First-principles data

(001)-oriented tetragonal TbRh2Si2 surface (I4/mmm, #139) | r²SCAN | surface energy σ 1.68 J/m²
(0001)-oriented hexagonal PbZrMo2S6 surface (P6_3/mcm, #193) | r²SCAN | ionization potential (semilocal DFT) 3.92 eV | electron affinity χ from a semilocal functional 3.26 eV
monoclinic U2W3Si4 (P2_1/c, #14) | r²SCAN | formation enthalpy -0.35 eV per atom
rhombohedral CoRhO3 (R3c, #161) | r²SCAN | formation enthalpy -1.08 eV per atom
(001)-oriented tetragonal PbAuSe3 surface (I4/mcm, #140) | r2SCAN+rVV10 | surface energy σ 0.41 J/m²
rhombohedral TlMgCl3 (R-3, #148) | r2SCAN+rVV10 | calculated density 4.10 g/cm³ | energy above the convex hull of competing phases 58 meV atom⁻¹ | energy of cohesion 3.41 eV per atom
dilute solid solution of antimony in silver held at 425 °C and −1.5 GPa | PBEsol barriers and modes in the five-frequency model (remark: positive pressure is hydrostatic tension) | log₁₀[D_solute/(cm² s⁻¹)] -14.12
Tl(BF4)F2 (P21/c) | r2SCAN+rVV10 | calculated density 5.54 g/cm³ | energy above the convex hull of competing phases -1 meV atom⁻¹ | energy of cohesion 4.29 eV per atom
orthorhombic BaPr4Ni5 (Cmcm, #63) | r²SCAN (remark: 4f moments left out) | magnetization M 0.00 Bohr magnetons per atom
GaSb doped to 10^20.03 cm⁻³ with zinc, grown at 400 °C in 10^−3 bar of hydrogen with the anion chemical potential a fraction 0.85 of the way from the anion-poor to the anion-rich limit, and subsequently annealed at 400 °C | HSE (33% exact exchange) defect energies in mass action | base-10 logarithm of the hole concentration per cm³ 20.03 | chemical-potential supersaturation -0.124 eV
BaInGeH (P3m1), (0001) surface | r2SCAN+rVV10 | surface energy σ 0.39 J/m²
monoclinic Ru4SiAs (P2_1/m, #11) | GGA-PBE | mean atomic volume 13.7 Å^3/atom
cubic Mg2OsH6 (Fm-3m, #225) | HSE06 | computed bandgap 4.66 eV
calcite LuBO3 (R-3c, #167) | r²SCAN | formation enthalpy -3.32 eV per atom
monoclinic Tl2Ge2SiO5 (C2, #5) | HSE06 | magnetization M 0.00 Bohr magnetons per atom
ZrSnO4 (P2/c) | r2SCAN+rVV10 | mean atomic volume 12.1 Å^3/atom
Al2O3: α-Al2O3 with 3 H added, in charge state +1, structure ff8e1e | Our DFT code (PBEsol) | energy difference ΔE with respect to the starting configuration 1.59 eV
tetragonal BaLa2C6 (I4/mmm, #139) | r2SCAN+rVV10 | mean atomic volume 18.5 Å^3/atom
Si: the Si(001) surface with 1 C, 1 Ge and 1 H added, structure 8a86c4 | r²SCAN | energy difference ΔE with respect to the starting configuration -4.44 eV
rhombohedral EuThN2 (R-3m, #166) | r²SCAN | magnetization M 0.00 Bohr magnetons per atom
cubic Mg2GeS4 (Fd-3m, #227) | r²SCAN | mean atomic volume 19.6 Å^3/atom
monoclinic CrIBr2 (C2/m, #12) | r2SCAN+rVV10 | mean atomic volume 29.1 Å^3/atom
hexagonal La3CuHfS7 (P6_3, #173) | r²SCAN | compression modulus 38 GPa
PbCu2SiS4 (P3121) | r2SCAN+rVV10 | calculated density 5.16 g/cm³ | energy above the convex hull of competing phases 14 meV atom⁻¹ | energy of cohesion 4.13 eV per atom; vs measured: PbCu2SiS4 (α, trigonal): density = 5.0664 g/cm³ (calculated from X-ray cell)
trigonal Zn (P-3m1, #164) | GGA-PBEsol | computed bandgap 0.00 eV; vs measured: Zn (P63/mmc): band gap = 0 eV (a metal, no gap)
Ge, doped with 10^19.95 cm⁻³ Ga and 10^19.3 cm⁻³ As, grown at 650 °C | VASP (PBEsol with hybrid band edges) | base-10 logarithm of the hole concentration per cm³ 19.84 | solid solubility as log10(atoms/cm³) 20.47 | chemical-potential supersaturation -0.107 eV
(001)-oriented tetragonal BaIrGa surface (P4/nmm, #129) | r²SCAN | surface energy σ 0.21 J/m²
tetragonal Te2I (P4/nmm, #129), compare: structure | RPBE against the same structure | RPBE energy relative to the lower-energy structure reported for its trial 90 meV atom⁻¹
cubic ZrPtSi (F-43m, #216) | r²SCAN | mean atomic volume 19.0 Å^3/atom; vs measured: ZrPtSi (Pnma): volume = 16.17 Å³/atom (295 K, diffraction)
MgCuAl (Imma) | r²SCAN | magnetization M 0.00 Bohr magnetons per atom
tetragonal Nb3Rh2Bi2 (P4/mmm, #123) | r2SCAN+rVV10 | formation enthalpy -0.11 eV per atom
(111)-oriented cubic Na3ScF6 surface (Fm-3m, #225) | r²SCAN | surface energy σ 0.03 J/m²